Computed values

ZrTiSn2S8 (space group C2/m), -3.6% biaxial strain in the (001) plane / PBEsol / average volume per atom: 20.9 Å3/atom
Pd6AlBi (space group P4/mmm) / PBEsol / length of lattice vector a: 3.966 Å / c-axis length: 7.885 Å / density: 11.71 g/cm3 / average nearest-neighbour interatomic distance: 2.731 Å / minimum first-shell distance around Bi: 2.805 Å / maximum first-shell bond length around bismuth: 2.889 Å
Fe9NiPtPd (space group Pm) / LDA (VWN) / density of states within about 0.4 eV of the Fermi energy: 1.127 states/eV per atom / DOS spin polarization near EF: -38.05 % / largest local spin magnetic moment μ_spin: 2.664 μB
antiperovskite Mn₃ZnC (space group Pm3̄m) / MACE-MPA-0 (machine-learned potential) / average volume per atom: 11.6 Å3/atom
ordered Cd₀.₅Zn₀.₅Se (space group P4̄m2) / PET-OMat-S (machine-learned potential) / minimum optical phonon frequency ω_min at the Γ point (imaginary modes negative): 53.39 cm⁻¹
ordered W₀.₅Mo₀.₅N (space group Pmm2), under biaxial strain of -3% in the (100) plane / optB86b-vdW / strain energy: 46.08 meV atom⁻¹ / mean biaxial stress (tension positive): -25.02 GPa
CrB-type HfAl (space group Cmcm), under 15 GPa pressure / r2SCAN / length of lattice vector a: 3.120 Å / lattice parameter b: 10.49 Å / c-axis length: 4.146 Å / density: 10.06 g/cm3 / average nearest-neighbour interatomic distance: 2.653 Å / minimum first-shell distance around Hf: 2.772 Å [measured: HfAl (Bf type, Cmcm) at ambient pressure: density 8.97 g/cm³ (powder, directly measured density); HfAl (Cmcm): a = 3.253, b = 10.822, c = 4.28 Å (on the paper's own axes)]
HfZr₄C₂N₃ (space group R3̄m) / SevenNet-0 (machine-learned potential) / ΔEf: -1.44 eV/atom